With PET-MAD-S 1.6 (machine-learned potential), we obtain for YSc2N3 in P-3m1, #164 a G_VRH of 144.2 GPa, a Hill-averaged Young's modulus of 338.0 GPa, a C11 of 357.2 GPa, a C12 of 79.28 GPa, a C13 of 72.61 GPa and a C33 of 381.5 GPa.

Calculations on diamond-cubic Ge in Fd-3m, #227 with GFN1-xTB (tight binding) yield a G_VRH of 33.23 GPa, a Hill-averaged Young's modulus of 86.02 GPa, a C11 of 104.7 GPa, a C12 of 52.13 GPa, a C44 of 38.89 GPa and a νH of 0.294. When it is measured, the shear modulus is 55.7 GPa (isotropic average), the Young's modulus is 141 GPa (single crystal), the C11 is 126 GPa (cubic, single crystal), the C12 is 48 GPa (single crystal, 300 K), the C44 is 67 GPa (cubic, single crystal, 298 K, adiabatic) and the Poisson's ratio is 0.278 (close to -s12/s11, cube-axis value).

Calculations on ordered Ga0.5Al0.5As0.5Sb0.5 in Pm, #6 with DFT (r2SCAN) yield a G_VRH of 37.74 GPa, a Hill-averaged Young's modulus of 94.02 GPa, a largest normal-mode wavenumber at the simulation cell's Brillouin-zone center of 360.8 cm⁻¹, a νH of 0.246, an empirical-model Hv of 5.699 GPa and a polycrystalline longitudinal sound velocity of 4.888 km/s.

With PET-OMAD-S (machine-learned potential), we obtain for ordered Ta0.5Nb0.5C in P4/mmm, #123 a G_VRH of 142.2 GPa, a Hill-averaged Young's modulus of 366.7 GPa and a ΔH_mix relative to TaC (Fm-3m) and NbC (Fm-3m) of -4.204 meV/atom.

With SevenNet-l3i5 (machine-learned potential), we obtain for CsKSiF6 in F-43m, #216 a G_VRH of 4.89 GPa, a Hill-averaged Young's modulus of 13.26 GPa, a largest normal-mode wavenumber at the simulation cell's Brillouin-zone center of 696.0 cm⁻¹, a ΔH_mix relative to Cs2SiF6 (Fm-3m) and K2SiF6 (Fm-3m) of 16.67 meV/atom, a νH of 0.357 and a polycrystalline longitudinal sound velocity of 2.645 km/s.

Calculations on TaMoN2 in P63/mmc, #194 with PET-OMat-S (machine-learned potential) yield a G_VRH of 240.8 GPa, a Hill-averaged Young's modulus of 589.6 GPa, a C11 of 628.2 GPa, a C12 of 218.2 GPa, a C13 of 180.3 GPa and a C33 of 803.8 GPa.

With PET-OMAD-S (machine-learned potential), we obtain for TaWGe2Si2 in C2/m, #12 a G_VRH of 133.5 GPa and a Hill-averaged Young's modulus of 321.6 GPa.

With PET-OMAD-S (machine-learned potential), we obtain for NbSiC2 in R3m, #160 a G_VRH of 76.52 GPa, a Hill-averaged Young's modulus of 203.2 GPa, a C11 of 331.8 GPa, a C12 of 103.6 GPa, a C13 of 132.9 GPa and a C33 of 373.5 GPa.

Calculations on NdMn6Si3Ge3 in P3m1 with MACE-MPA-0 (machine-learned potential) yield a G_VRH of 81.83 GPa, a Hill-averaged Young's modulus of 199.9 GPa, a largest normal-mode wavenumber at the simulation cell's Brillouin-zone center of 378.4 cm⁻¹, a ΔH_mix relative to NdMn6Ge6 (P6/mmm) and NdMn6Si6 (P6/mmm) of 14.01 meV/atom, a νH of 0.221 and a polycrystalline longitudinal sound velocity of 5.751 km/s.

With MACE-MPA-0 (machine-learned potential), we obtain for CsRbCd2Br6 in Fm-3m a G_VRH of 11.52 GPa, a Hill-averaged Young's modulus of 29.65 GPa, a largest normal-mode wavenumber at the simulation cell's Brillouin-zone center of 173.9 cm⁻¹, a νH of 0.287, a polycrystalline longitudinal sound velocity of 2.994 km/s and a polycrystalline shear wave velocity of 1.636 km/s.

With MACE-MPA-0 (machine-learned potential), we obtain for MgCd3Zn2O6 in P3m1 a G_VRH of 48.38 GPa, a Hill-averaged Young's modulus of 130.3 GPa, a largest normal-mode wavenumber at the simulation cell's Brillouin-zone center of 493.4 cm⁻¹, a νH of 0.346, a polycrystalline longitudinal sound velocity of 5.451 km/s and a polycrystalline shear wave velocity of 2.642 km/s.

With optB88-vdW, we obtain for WMoTe4 in P-6m2 a G_VRH of 25.08 GPa, a Hill-averaged Young's modulus of 61.47 GPa, a C11 of 119.8 GPa and a C12 of 32.41 GPa.

With PET-OMat-S (machine-learned potential), we obtain for ordered TiNiSn0.5Si0.5 in Pmn21, #31 a G_VRH of 53.74 GPa, a Hill-averaged Young's modulus of 142.7 GPa and a largest normal-mode wavenumber at the simulation cell's Brillouin-zone center of 400.2 cm⁻¹.

With MACE-MPA-0 (machine-learned potential), we obtain for HfSiN2O in Cc, #9 a G_VRH of 52.16 GPa, a Hill-averaged Young's modulus of 137.0 GPa, a largest normal-mode wavenumber at the simulation cell's Brillouin-zone center of 921.5 cm⁻¹, a νH of 0.313, a polycrystalline longitudinal sound velocity of 5.922 km/s and a polycrystalline shear wave velocity of 3.088 km/s.

Calculations on LiZrSiP in P4/nmm, #129 with PET-OMat-S (machine-learned potential) yield a G_VRH of 78.36 GPa, a Hill-averaged Young's modulus of 183.9 GPa, a C11 of 229.8 GPa, a C12 of 48.48 GPa, a C13 of 48.74 GPa and a C33 of 125.3 GPa.

Calculations on YTaO4 in P21, #4 with MACE-MPA-0+D3(BJ) (machine-learned potential) yield a G_VRH of 79.64 GPa and a Hill-averaged Young's modulus of 204.3 GPa. Experimentally, YTaO4 (P2/c) has a Young's modulus of 182 GPa (film, nanoindentation).

With PET-MAD-S 1.6 (machine-learned potential), we obtain for TaNb2V3N6 in P31m, #157 a G_VRH of 43.44 GPa, a Hill-averaged Young's modulus of 122.7 GPa, a largest normal-mode wavenumber at the simulation cell's Brillouin-zone center of 632.7 cm⁻¹ and a ΔH_mix relative to NbVN2 (P3m1) and TaVN2 (P3m1) of -3.364 meV/atom.

Calculations on YLuTaNbO8 in P2 with MACE-MPA-0 (machine-learned potential) yield a G_VRH of 57.68 GPa, a Hill-averaged Young's modulus of 150.1 GPa, a largest normal-mode wavenumber at the simulation cell's Brillouin-zone center of 772.5 cm⁻¹, a ΔH_mix relative to Lu2TaNbO8 (P2) and Y2TaNbO8 (P2) of 2.758 meV/atom, a νH of 0.301 and a polycrystalline longitudinal sound velocity of 5.228 km/s.

Calculations on ordered W0.75Mo0.25Se1.5Te0.5 in Pm, #6 with PET-OMat-S+D3(BJ) (machine-learned potential) yield a G_VRH of 32.26 GPa, a Hill-averaged Young's modulus of 80.15 GPa, a largest normal-mode wavenumber at the simulation cell's Brillouin-zone center of 324.2 cm⁻¹ and a νH of 0.242.

With PET-OMAD-S (machine-learned potential), we obtain for Ru3Pd in Pm-3m, #221 a G_VRH of 168.4 GPa, a Hill-averaged Young's modulus of 423.4 GPa, a largest normal-mode wavenumber at the simulation cell's Brillouin-zone center of 215.7 cm⁻¹, a ΔE_mix vs. Fm-3m Pd and Fm-3m Ru of 179.0 meV/atom, a νH of 0.257 and a polycrystalline longitudinal sound velocity of 6.416 km/s.

With PET-OMAD-S (machine-learned potential), we obtain for Ca3Hf3Sn2C2 in P-4m2, #115 a G_VRH of 63.15 GPa, a Hill-averaged Young's modulus of 153.4 GPa, a C11 of 186.9 GPa, a C12 of 43.80 GPa, a C13 of 39.58 GPa and a C33 of 186.5 GPa.

Calculations on Ag3AuIn4N4I4 in C2 with PET-MAD-S 1.6 (machine-learned potential) yield a G_VRH of 16.06 GPa, a Hill-averaged Young's modulus of 43.91 GPa, a largest normal-mode wavenumber at the simulation cell's Brillouin-zone center of 626.5 cm⁻¹ and a ΔH_mix relative to AgInNI (I212121) and AuInNI (I212121) of -3.190 meV/atom.

With SevenNet-0 (machine-learned potential), we obtain for Cu3In2AlO6 in C2/m, #12 a G_VRH of 36.76 GPa, a Hill-averaged Young's modulus of 101.1 GPa, a νH of 0.375, a polycrystalline longitudinal sound velocity of 5.605 km/s, a polycrystalline shear wave velocity of 2.506 km/s and an elastic Debye temperature θD of 359.4 K.

With MACE-MPA-0+D3(BJ) (machine-learned potential), we obtain for CdI2-type H2ZnO2 a G_VRH of 37.34 GPa, a Hill-averaged Young's modulus of 96.27 GPa, a C11 of 140.7 GPa, a C12 of 71.48 GPa, a C13 of 33.23 GPa and a C33 of 133.5 GPa.